Simulation summary

formula, space group, system, functional, remark, result, measured
Mo3Se5Te, "Cm, monoclinic", "two-dimensional crystal, 2 layers", DFT (r2SCAN), doubtful, electron affinity 3.8 eV, -
ordered NbAs0.25P0.75, "Cm, monoclinic", "Sn_P center (site 2 of 3), under +1% of biaxial strain in the (001) plane ({101} on the underlying tetragonal axes), 1 in 9", DFT (LDA), -, density of states within about 0.4 eV of the Fermi level 0.342 states/eV per atom, -
ordered KMgSb0.5As0.5, "Imma, orthorhombic", -, hybrid DFT (HSE06), -, computed band gap 2.0 eV, -
InGa5Se4S2, -, two-dimensional crystal, HSE06@PBE, doubtful, ionization potential 6.4 eV, -
PdNi2(11-20) surface, "P-3m1, trigonal", 3.9 Å film, DFT-PBEsol, -, work function 4.7 eV, -
SrHfRu4Si4(0 1 0) surface, "C2/m, monoclinic", 8.3 Å film, optB88-vdW, -, work function 4.4 eV, -
cubic CdS(1 1 0) surface, "F-43m, cubic", 6.2 Å film, hybrid DFT (HSE06), -, computed band gap 2.8 eV, "bulk CdS (zincblende, F-43m): band gap 2.53 eV"
Cd3SSe2(0 0 1) surface, "Immm, orthorhombic", 17.7 Å film, DFT-PBEsol, -, work function 5.0 eV, -
Si2CGe, "Pmn2_1, orthorhombic", -, MACE-MPA-0 (machine-learned potential), doubtful: it relaxed to a cell whose proportions differ from the given one's by over 8%, volume 15 Å³/atom, -
fcc Ag(0 0 1) surface, -, 10.1 Å film, DFT (LDA), -, computed band gap 0.0 eV, "bulk Ag (Fm-3m): band gap 0 eV (a metal, no gap)"
ordered Sn0.5Si1.5GeC, "P3m1, trigonal", "neutral V_Ge center (site 1 of 2), 32-atom cell", PW91, doubtful, density of states within about 0.4 eV of the Fermi level 0.177 states/eV per atom, -
CaPbTi2O5S, "Amm2, orthorhombic", -, DFT-PBE, -, highest zone-centre vibration of the computed cell 798.9 cm⁻¹, -